DFT results

Crystal	Symmetry	System	Theory	Volume [Å³ per atom]	experiment
CdSnPAs	R3m	-	PBEsol	27	-
Ti3Mn3IrRh2Sn3	Imm2	-	r²SCAN	15	-
K2NiF4-type Ca2SiO4	I4/mmm	+1% biaxial strain in the (100) plane	HSE06	11	unstrained Ca2SiO4 (P21/c): volume 12.37 Å³/atom (diffraction)
CaAg2As2	I4/mmm	-	MACE-MPA-0 (machine-learned potential)	22	-
K2ThSnSeS3	Pm	-	PBEsol	28	-
MnRh2Al3	P4/mmm	-1.5% biaxial strain in the (001) plane	PBEsol	13	-
ordered CaMgSn0.5Ge0.5	Imma	-	r²SCAN	26	-
CdN6	C2	+2.4% uniaxial strain along [100]	SevenNet-l3i5+D3(BJ) (machine-learned potential)	14	-
AcSCl	F-43m	+1% biaxial strain in the (111) plane	PET-OMat-S (machine-learned potential)	30	-
HCdOF	Pnma	-	PBEsol	12	-
Rb2LaScS4	P-3m1	-	PBEsol	27	-
W2Al2S7O	Imm2	-	HSE06	19	-
ordered PbMgS0.5TeSe0.5	Amm2	-	vdW-DF-cx	30	-
ordered ZrS1.5Te0.5	Pm	-	rVV10	26	-
CsLiTeBrCl5	P1	-	PBEsol	33	-
Rh4ZnGe2	P4/mmm	-	r²SCAN	14	-
Na3InP2	Ibam	-1% biaxial strain in the (001) plane	PBEsol	24	unstrained Na3InP2 (P21/c): volume 22.15 Å³/atom (diffraction)
YAlO2S	P4mm	-	MACE-MPA-0+D3(BJ) (machine-learned potential)	14	-
Hf2SbAsBi2	P4mm	-	HSE06	25	-
K2AlH5	P4/mmm	-	PET-OMAD-S (machine-learned potential)	15	-
Ti2Bi5Se12	C2/m	-	BEEF-vdW	29	-
Nb6WAl	Cmmm	-	AM05	17	-
Sc2ZnGeO6	R-3	-	MS1	11	-
Sr3MgAg2	P4/mmm	-	HSE06	33	-
YAgS2	P-421m	-	r²SCAN	22	-
ordered GaP0.8Sb0.2	Imm2	+0.5% biaxial strain in the (100) plane	PET-MAD-S 1.6 (machine-learned potential)	22	-
Ag3Au5	Amm2	-	PBEsol	17	-
Cu3Au-type CrPt3	-	-	PET-OMat-S (machine-learned potential)	15	volume 14.52 Å³/atom (diffraction)
SnBr2	C2/m	-	r²SCAN+rVV10	31	-
Nb4Mo3Pt	Pmmm	-	HSEsol	16	-
Mg2Cd2Zn2Se5S	C2	-	PBEsol	25	-
CaLaPdZn2	Imm2	+1.2% biaxial strain in the (100) plane	r²SCAN	23	-